First-principles data

## MgSnF6 (magnesium hexafluorostannate) (P312)
PBEsol+D3(BJ) results
atomic volume: 12 Å^3/atom

## SrCaCd2O4 (I4/mmm)
DFT-r2SCAN results
atomic volume: 15 Å^3/atom

## NaInAsH (P63mc)
DFT-PBEsol results
atomic volume: 21 Å^3/atom

## PtN2 (platinum pernitride) (Pa-3), +1.5% strain applied along the [001] axis
PET-OMat-S (machine-learned potential) results
atomic volume: 10 Å^3/atom

## MgIn2GeN4 (I-42m)
DFT-HSE06 results
atomic volume: 14 Å^3/atom

## Ag2ScAlO4 (P2/m)
DFT-r2SCAN results
atomic volume: 12 Å^3/atom

## Au4Ag3CdIn (P-1), ordering with P-1 symmetry, 100% of pairs unlike
DFT-PBEsol results
atomic volume: 18 Å^3/atom

## CaRuO3 (calcium ruthenium trioxide) (P63/mmc)
DFT-PBEsol results
atomic volume: 12 Å^3/atom
experimental value: CaRuO3 (Pnma): volume 11.29 Å³/atom (diffraction)

## NbOCl2 (C2/m)
rev-vdW-DF2 results
atomic volume: 20 Å^3/atom

## Sc4CoCu2Ga (R-3m), biaxially strained by +1.2% in the (10-10) plane
PET-OMat-S (machine-learned potential) results
atomic volume: 17 Å^3/atom

## NiMo2Si2 (C2/m), +1% strain applied along the [001] axis
DFT-r2SCAN results
atomic volume: 13 Å^3/atom

## NbCrW4CN5 (Pm)
MACE-MPA-0 (machine-learned potential) results
atomic volume: 10 Å^3/atom

## NaBaVF6 (P312), biaxially strained by -0.5% in the (0001) plane
DFT-r2SCAN results
atomic volume: 16 Å^3/atom

## Ti3NbAl8 (Cm), +1% strain applied along the [010] axis
DFT-r2SCAN results
atomic volume: 16 Å^3/atom

## Mg2PdAl (P4/mmm)
DFT-PBEsol results
atomic volume: 17 Å^3/atom

## CrNi2Ga (P4/mmm)
DFT-r2SCAN results
atomic volume: 12 Å^3/atom

## BiOF (bismuth oxyfluoride) (R-3m), pressurized to 6 GPa
DFT-r2SCAN results
atomic volume: 15 Å^3/atom
experimental value: BiOF (P4/nmm) at ambient pressure: volume 14.66 Å³/atom (diffraction)

## Ir3AgCu4 (Cm)
DFT-r2SCAN results
atomic volume: 13 Å^3/atom

## InP3N4 (Cm)
DFT-r2SCAN results
remark: doubtful: it relaxed to a cell whose proportions differ from the given one's by over 8%
atomic volume: 15 Å^3/atom

## Co2NiGa3 (P4/mmm), biaxially strained by -0.5% in the (001) plane
DFT-PBEsol results
atomic volume: 12 Å^3/atom

## Mg6RhPt5 (Cmmm), -3% strain applied along the [010] axis
BEEF-vdW results
atomic volume: 16 Å^3/atom

## CsCdSb (P63mc)
PBEsol+D3(BJ) results
atomic volume: 41 Å^3/atom

## TeSe (P1), +1% strain applied along the [100] axis
r2SCAN+D3(BJ) results
atomic volume: 30 Å^3/atom

## hcp titanium, biaxially strained by +1% in the (11-20) plane
r2SCAN-L results
atomic volume: 17 Å^3/atom
experimental value: unstrained Ti (P63/mmc): volume 17.66 Å³/atom (diffraction)

## Np (neptunium) (Im-3m)
DFT-PBEsol results
atomic volume: 17 Å^3/atom
experimental value: Np (Pnma): volume 19.22 Å³/atom (diffraction)

## PbBPO5 (P3121), +2.4% biaxial strain in the (10-10) plane
PET-OMat-S (machine-learned potential) results
atomic volume: 13 Å^3/atom
experimental value: unstrained PbBPO5 (P3121): volume 11.55 Å³/atom (diffraction)

## BaScCuSe3 (Cmcm), +3% strain applied along the [100] axis
DFT-r2SCAN results
atomic volume: 25 Å^3/atom

## Ti4NbCo5 (P4/mmm), pressurized to 12 GPa
MACE-MPA-0 (machine-learned potential) results
atomic volume: 13 Å^3/atom

## GaAlSTeSe (P1)
SevenNet-0+D3(BJ) (machine-learned potential) results
atomic volume: 25 Å^3/atom

## Cr4FeIr4 (Imm2)
DFT-HSE06 results
atomic volume: 13 Å^3/atom

## ZnTiF6 (zinc hexafluorotitanate) (Fm-3m), pressurized to 16 GPa
PET-MAD-S 1.6 (machine-learned potential) results
atomic volume: 13 Å^3/atom

## CdZn4O5 (Immm)
DFT (LDA) results
atomic volume: 10 Å^3/atom